| crystal | symmetry | system | method | remark | result | observed |
|---|---|---|---|---|---|---|
| Cu$_2$InGa$_3$Te$_8$ | F222 | - | DFT (PBEsol) | - | V/N 29.2 Å³ per atom | - |
| HgZnS$_2$ | Pna2$_1$ | (100) surface, slab thickness = 10.2 Å | HSE06 hybrid DFT | - | average distance from each atom to its closest neighbor 2.344 Å; vertical distance between the film's topmost and bottommost nuclei 8.575 Å; minimum interatomic distance 2.230 Å | - |
| FeRh4AuGa2 | P4/mmm | neutral Rh-on-Ga antisite (next to 4 Fe and 8 Rh), 32-atom cell, from the pure elements | DFT (PBEsol) | - | formation energy E$_f$ 2.04 eV | - |
| TaMo3Se8 | P-6m2 | Br substituting for Se (site 4 of 4), 1 in 24 | r2SCAN+rVV10 | - | D(E) averaged from about 0.4 eV below to about 0.4 eV above E$_F$ 0.361 states/eV per atom | - |
| MgZrZn$_2$ | Fm$\bar{3}$m | - | DFT (PBEsol) | - | D(E) averaged from about 0.2 eV below to about 0.2 eV above E$_F$ 0.318 states/eV per atom; mean Fermi speed 5.452 10⁵ m/s | - |
| InGaSSe | Cm | freestanding sheet, 1L nanosheet | rev-vdW-DF2 | - | hole effective mass (harmonic mean over directions) 0.743 mₑ | - |
| Hf2S2SeTe | P1 | - | optB88-vdW | - | D(E) averaged from about 0.4 eV below to about 0.4 eV above E$_F$ 0.176 states/eV per atom | - |
| IrIn$_2$ | Fm$\bar{3}$m | (110) surface, slab thickness = 8.9 Å | v2-sregTM | doubtful | D(E) averaged from about 0.2 eV below to about 0.2 eV above E$_F$ 0.476 states/eV per atom | - |
| CsKAs$_2$P | Fmmm | - | r2SCAN-L | - | computed largest energy gap near the Fermi level 0.593 eV; computed HOMO-LUMO energy gap ΔE$_{HL}$ 0.593 eV | - |
| MgY$_2$F$_8$ | C2/m | (110) surface, slab thickness = 11.0 Å | vdW-DF-cx | - | electron affinity (EA) 1.12 eV | - |
| MoWSi$_3$C$_5$ | Cm | - | DFT (PBEsol) | - | E$_{form}$ 0.34 eV/atom | - |
| TiCo$_2$Sn | P4/mmm | - | v2-sregTM | - | D(E) averaged from about 0.2 eV below to about 0.2 eV above E$_F$ 0.249 states/eV per atom; mean Fermi speed 4.242 10⁵ m/s; spin polarization around the Fermi energy 58.59 %; largest on-site spin moment 1.091 μB | TiCo2Sn (Fm-3m): ordered moment = 1.03 μB (for Co, Moment per Co) |
| Zr$_2$Zn$_3$ | Cmcm | - | DFT (PBEsol) | - | B$_0$ 110 GPa | - |
| Ti$_9$InGa$_2$N$_3$ | P$\bar{3}$m1 | - | SevenNet-0 (machine-learned potential) | - | arithmetic mean of the Voigt and Reuss shear moduli 62.95 GPa; Hill Young's modulus E$_H$ 165.3 GPa; largest normal-mode wavenumber at the simulation cell's Brillouin-zone center 455.0 cm^-1; polycrystalline Poisson's ratio ν (Hill average) 0.313; longitudinal wave velocity of the polycrystalline aggregate 6.389 km s⁻¹; polycrystalline transverse sound velocity 3.331 km s⁻¹ | - |
| ilmenite-type zinc metagermanate | - | point defect Ag$_{\mathrm{Ge}}$, 1-in-8 replacement | r2SCAN meta-GGA | - | a-axis length 5.007 Å; c lattice constant 13.86 Å; average distance from the dopant site to its 6 nearest neighbors 2.073 Å; atomic volume change ΔΩ/Ω$_0$ 1.695 % | - |
| Rb2TiCl4Br2 | I4/mmm | (100) surface, 10.7 Å film | DFT-LDA | doubtful: it includes the strain energy of another functional's geometry | surface formation energy 0.16 J/m2 | - |
| La$_2$IrAg | R$\bar{3}$m | - | optB88-vdW | - | computed band gap 0.00 eV | - |
| michenerite (PdBiTe) | - | (001) surface, slab thickness = 10.0 Å | DFT (PBEsol) | - | surface formation energy 0.52 J/m2 | - |
| Hf2Zr3S7Se3 | Cm | - | rVV10 | - | hole effective mass (harmonic mean over directions) 0.321 mₑ | - |
| distrontium stannate | Cmce | - | r2SCAN meta-GGA | - | hole effective mass (harmonic mean over directions) 2.196 mₑ | - |
| Ti$_5$PtZn$_2$ | I4/mmm | (100) surface, slab thickness = 7.6 Å | HISS | - | electron work function 4.01 eV | - |
| LiAlTe2 | I-42d | (110) surface, 15.7 Å film | r2SCAN meta-GGA | - | electron affinity (EA) 3.41 eV | - |
| Ga$_6$AlP$_5$As$_2$ | Cm | point defect Vac$_{\mathrm{As}}$ (q = 0) (site 2 of 2), 42 atoms per supercell | optPBE-vdW | - | total spin magnetic moment of the cell 1 μB; largest on-site spin moment 0.185 μB | - |
| TiNiGe half-Heusler | - | (110) surface, slab thickness = 5.9 Å | r2SCAN+rVV10 | - | surface formation energy 2.64 J/m2 | - |
| GeSb$_4$S$_7$ | P$\bar{3}$m1 | - | rev-vdW-DF2 | - | computed largest energy gap near the Fermi level 0.302 eV; computed HOMO-LUMO energy gap ΔE$_{HL}$ 0.302 eV | - |
| Ta$_4$W$_3$ | R$\bar{3}$m | point defect Hf$_{\mathrm{Ta}}$ (next to 4 Ta and 4 W), 1-in-16 replacement | DFT-LDA | - | D(E) averaged from about 0.4 eV below to about 0.4 eV above E$_F$ 0.888 states/eV per atom | - |
| TaPtSe5 | Cmcm | sheet, 1 layer | r2SCAN+D3(BJ) | - | average distance from each atom to its closest neighbor 2.533 Å; distance between the outermost atomic planes 3.963 Å; a-axis length 3.511 Å; cell parameter along the b axis 14.30 Å | - |
| Ga$_6$N$_2$PAs$_3$ | P1 | - | DFT-LDA | - | D(E) averaged from about 0.4 eV below to about 0.4 eV above E$_F$ 0.075 states/eV per atom | - |
| Cu3Au-type TaIr$_3$ | - | (311) surface, slab thickness = 5.9 Å | r2SCAN meta-GGA | - | D(E) averaged from about 0.2 eV below to about 0.2 eV above E$_F$ 1.041 states/eV per atom | - |
| HfPd4Al3 | R-3m | (11-20) surface, 11.0 Å film | HSE06 hybrid DFT | - | D(E) averaged from about 0.2 eV below to about 0.2 eV above E$_F$ 0.367 states/eV per atom | - |
| Pt2NiCuAl6 | Cm | - | r2SCAN+rVV10 | - | V/N 15.0 Å³ per atom | - |
| pyrochlore calcium pyroniobate | - | point defect Y$_{\mathrm{Ca}}$, 1-in-8 replacement | DFT (PBEsol) | doubtful: the moment doesn't fit the electron count, so bands are partly filled on this k-mesh | total spin magnetic moment of the cell 0.555 μB; largest on-site spin moment 0.113 μB | - |